Simulation summary

Within HSE06 hybrid DFT, C4CuRb3 (space group R-3m) is found to have a net magnetization of 0.00 μB per atom. cubic Cl6Cs2CuSb was studied in r2SCAN+rVV10, where its cell volume per atom equals 27.4 Å3/atom. In the lab, MnO (Fm-3m) shows a band gap of 3.6 eV (298 K). Within r2SCAN+U, MnO (space group Cmmm) is found to have a computed band gap of 0.90 eV. Within r2SCAN+rVV10, BrI3Tl4 (space group Im-3m) is found to have a crystallographic density D_x of 7.52 g/cm^3, an energy relative to competing phases of 18 meV per atom and a cohesive energy of the solid of 2.67 eV/atom. Within r2SCAN meta-GGA, LiGd2Al (space group Fm-3m) is found to have a cell volume per atom of 25.1 Å3/atom. Li4MgP2 (space group Pmm2) was studied in LAK, where its formation energy per atom equals -0.76 eV/atom. Rb2PdSe2 (space group Immm) was studied in r2SCAN+rVV10, where its cell volume per atom equals 28.8 Å3/atom. Experiment gives Cl6Rb2Sn (Fm-3m) an optical gap of 4.42 eV (powder, diffuse reflectance). Cl6Rb2Sn (space group Fm-3m) was studied in HSE06 hybrid DFT, where its computed band gap equals 3.79 eV. Within r2SCAN meta-GGA, Lu3O7Ta (space group Amm2) is found to have a cell volume per atom of 12.8 Å3/atom. When Co2P (Pnma) is measured, the formation enthalpy is -46.9 kcal/mol (298 K). Co2P (space group P4/nmm) was studied in r2SCAN meta-GGA, where its formation energy per atom equals -0.36 eV/atom. LiMnO2Rb (space group Amm2) was studied in DFT (PBEsol), where its cell volume per atom equals 14.6 Å3/atom. Within r2SCAN meta-GGA, Ir16Mn10P3 (space group I4/mmm) is found to have a computed band gap of 0.00 eV. Ir3W (space group Pm-3m) was studied in DFT (PBE), where its formation energy per atom equals -0.28 eV/atom. Within r2SCAN meta-GGA, SrLaFeO4 (space group I4mm) is found to have a magnetisation μ_0M computed with the r²SCAN functional of 0.00 T. As measured, B2C2Pr (P4/mbm) has a volume of 11.07 Å³/atom (diffraction). Within r2SCAN meta-GGA, B2C2Pr (space group P4/mbm) is found to have a cell volume per atom of 11.3 Å3/atom. Ag2I4Mg (space group Fd-3m) was studied in DFT (PBE), where its net magnetization equals 0.00 μB per atom.